First-principles data

Within DFT (LDA), Ir2NiCuAl4 [Cmmm] is found to have a volume per atom of 12.5 Å3/atom.
rhombohedral BiSb3Se3Te3 [R3m, #160] (uniaxial strain ε = -1.6% along [100]) was studied in PBE+D3, where its strain energy E_s equals 1.451 meV atom⁻¹ and its uniaxial stress (tension positive) equals -0.896 GPa.
orthorhombic ScPb2NbO6 [Pmm2, #25] was studied in DFT-PBEsol (remark: without LO-TO splitting), where its top zone-centre optical mode equals 732 cm-1.
tetragonal In2PAs [P-4m2, #115] (uniaxial ε_[001] = +2%, ε_⊥ = 0) was studied in SevenNet-l3i5+D3(BJ) (machine-learned potential), where its strain energy E_s equals 2.982 meV atom⁻¹ and its uniaxial stress (tension positive) equals 1.728 GPa.
cubic HfSiO4 [F-43m, #216] was studied in DFT-PBE, where its crystallographic density D_x equals 3.207 g/cm^3, its mean nearest-neighbor separation equals 1.684 Å, its unit-cell parameter a equals 8.244 Å and its Hf-site bond length averaged over the 4 nearest neighbours equals 1.936 Å. In the lab, HfSiO4 (tetragonal, I41/amd) shows a density of 7 g/cm³ (298 K).
tetragonal K3Re2OBr10 [I4/mmm, #139] was studied in DFT-PBE, where its mean density of states in a window of roughly ±0.4 eV centred on E_F equals 0.279 states/eV per atom, its spin polarisation near the Fermi level equals -52.66 % and its highest spin magnetic moment among all atomic sites equals 1.206 Bohr magnetons.
hexagonal WMoSe2Te2 [P-6m2, #187] (uniaxial strain ε = +1% along [11-20]) was studied in HSE06@PBE, where its theoretical min. direct gap equals 1.262 eV.
Within SevenNet-0 (machine-learned potential), monoclinic VTi3Si2Ge2 [Pm, #6] is found to have a volume per atom of 15.0 Å3/atom.
Within DFT-PBEsol, trigonal Ta2NbCo9 [P-3m1, #164] (under 10 GPa pressure) is found to have a volume per atom of 11.1 Å3/atom.
hexagonal GaN [P63/mmc, #194] was studied in GW (G0W0@LDA), where its theoretical min. direct gap equals 2.201 eV. In experiments on GaN (P63mc), the band gap is 3.4 eV (bulk).
Within DFT-PBEsol, trigonal SnSi3O8 [P3, #143] (ε_biax = -1.5% in the (0001) plane) is found to have an out-of-plane strain ε_⊥ for the (0001) orientation of 0.445 %.
Within MACE-MPA-0 (machine-learned potential), Pb4SSe2Te [Cm] is found to have a ΔH_f of -0.52 eV/atom.
Within DFT (LDA), rhombohedral In2SeS [R3m, #160] is found to have a hole effective mass (harmonic mean over directions) of 0.123 m₀, a modulus of rigidity (Hill average) of 16.73 GPa, a Young's modulus (Voigt–Reuss–Hill average) of 42.76 GPa, a C11 of 78.11 GPa and a C12 of 26.28 GPa.
hexagonal WMoSe4 [P-6m2, #187] (ε_biax = +1.6% in the (0001) plane, all other strains zero) was studied in TASK, where its theoretical band gap equals 0.94 eV. Experiment gives Mo0.5W0.5Se2 (monolayer, P63/mmc) an optical gap of 1.57 eV (monolayer, 300 K, photoluminescence).
Ga5AlAs6 [Cm] (+0.75% biaxial strain in the (001) plane) was studied in HSE06@PBE, where its theoretical min. direct gap equals 0.916 eV.
tetragonal YTaO4 [P-4m2, #115] was studied in DFT (LDA), where its theoretical band gap equals 2.24 eV. When YTaO4 (phase not stated) is measured, the optical gap is 5.1 eV (absorbance spectrum).
L12 CrPt3 was studied in DFT-PBEsol, where its softest optical mode frequency at q = 0 (negative if unstable) equals 124.4 cm-1.
Within PET-OMAD-S (machine-learned potential), orthorhombic TiSi3O8 [Cmmm, #65] (ε_biax = -1.6% in the (100) plane) is found to have a volume per atom of 8.3 Å3/atom.
Within DFT-PBEsol, monoclinic FeCo2 [C2/m, #12] (ε_biax = +3% in the (001) plane) is found to have a volume per atom of 10.9 Å3/atom.
Within DFT-PBEsol, GaAlN2 [P3m1] (remark: without LO-TO splitting) is found to have a top zone-centre optical mode of 699 cm-1.
A freestanding sheet of ZrSnS4 (uniaxially strained in-plane by +2%, normal to a shortest lattice vector, remaining dimensions unchanged) was studied in DFT-PBE (remark: doubtful: the gap is so narrow that the bands may be inverted), where its average electron effective mass equals 0.41 m₀.
Within DFT-PBE, trigonal MgCuZn4O6 [P3m1, #156] (fixed MgCdZn4O6 cell) is found to have a highest spin magnetic moment among all atomic sites of 0.350 Bohr magnetons.
rhombohedral CdZnS2 [R3m, #160] was studied in PET-MAD-S 1.6 (machine-learned potential), where its C44 equals 18.67 GPa, its polycrystalline Poisson's ratio ν (Hill average) equals 0.349, its longitudinal sound velocity v_l (polycrystalline) equals 4.571 km s⁻¹, its polycrystalline transverse sound velocity equals 2.201 km s⁻¹ and its Debye characteristic temperature from elastic data equals 261.5 K.
Within DFT (LDA), a freestanding sheet of Hf2Te3S3 (strained +2% along both in-plane axes) is found to have a WF of 4.83 eV.
Within rVV10, rhombohedral Ge2BiSbS5 [R3m, #160] is found to have a volume per atom of 24.6 Å3/atom.
orthorhombic CsSnClI2 [Pmmm, #47] (ε_biax = +1% in the (001) plane, all other strains zero) was studied in DFT-PBE, where its theoretical min. direct gap equals 1.719 eV.
2H-WSSe was studied in HSE06@PBE, where its theoretical min. direct gap equals 2.235 eV. Experimentally, WSSe (alloy, P63/mmc) has an optical gap of 1.77 eV (1 layer, micro-photoluminescence peak).
FeCo3Ni2 [P3m1] was studied in EAM (force field), where its modulus of rigidity (Hill average) equals 60.82 GPa, its Young's modulus (Voigt–Reuss–Hill average) equals 162.4 GPa, its C11 equals 256.4 GPa, its C12 equals 151.9 GPa, its C13 equals 91.08 GPa and its C33 equals 296.5 GPa.
rhombohedral MgI2 [R-3m, #166] (ε_biax = -1.5% in the (0001) plane) was studied in PBE+D3(BJ), where its volume per atom equals 32.9 Å3/atom. When unstrained MgI2 (P-3m1) is measured, the volume is 34.18 Å³/atom (150 K, diffraction).
A freestanding sheet of Sb2TaNbS8 (strained -0.5% along both in-plane axes) was studied in DFT-PBE, where its softest optical mode frequency at q = 0 (negative if unstable) equals -34.43 cm-1.
trigonal Al3B3N4Sb2 [P3m1, #156] was studied in PBE+D3(BJ), where its ΔH_f equals 0.08 eV/atom.
Y4P2O3 [P-6m2] was studied in MACE-MPA-0 (machine-learned potential), where its bulk modulus B equals 105 GPa.